DFT results

C40 vanadium disilicide in P6_422 was studied in rSCAN, where its volume equals 13 Å³/atom. In experiments on VSi2 (P6422), the volume is 12.82 Å³/atom (diffraction).
Within PBEsol, Ge2SnS2Te in Imm2 is found to have a volume of 23 Å³/atom.